First-principles data

| formula | symmetry | case | observed | method | remark | result |
|---|---|---|---|---|---|---|
| GaBAs$_{2}$ | R3m | (10$\bar{1}$0) plane strained biaxially by +2% | - | PBEsol | without LO-TO splitting | top optical phonon 611 cm⁻¹ |
| LaCu$_{2}$Si$_{2}$ | I4/mmm | ε_[110] = +3%, uniaxial | - | PBEsol | - | density of states within about 0.2 eV of the Fermi level 0.288 states/eV per atom; energy relative to the unstrained cell 6.251 meV/atom |
| TiSi (titanium monosilicide) | Cmmm | (100) plane strained biaxially by -2.4% | - | PET-OMAD-S (machine-learned potential) | - | volume 13.8 Å³ per atom |
| Ba$_{2}$SnTiO$_{6}$ | P4/mmm | (110) plane strained biaxially by -1% | - | PBEsol | - | strain normal to the (110) plane 0.629 % |
| cubic BaFeO3 | Pm-3m | spins ferromagnetic | BaFeO3 (cubic perovskite, Pm-3m): saturation moment per atom 0.7 μB (powder, in a saturating field, magnetisation) | r2SCAN | - | net moment 0.80 μB per atom |
| WMoS3Te | P3m1 | +1.5% biaxial strain in the (0001) plane | - | PBE+D3(BJ) | - | energy relative to the unstrained cell 6.349 meV/atom; mean in-plane stress, positive in tension 3.647 GPa |
| Al$_{2}$NP | P3m1 | - | - | MACE-MPA-0 (machine-learned potential) | - | shear modulus (Hill average) 54.36 GPa; Young's modulus (Hill average) 141.4 GPa; elastic constant C11 175.1 GPa; elastic constant C12 84.07 GPa; elastic constant C13 74.48 GPa; elastic constant C33 255.9 GPa |
| CSi$_{3}$ | R3m | - | - | PBEsol | - | density of states within about 0.2 eV of the Fermi level 0.231 states/eV per atom; mean Fermi velocity 8.250 10⁵ m/s |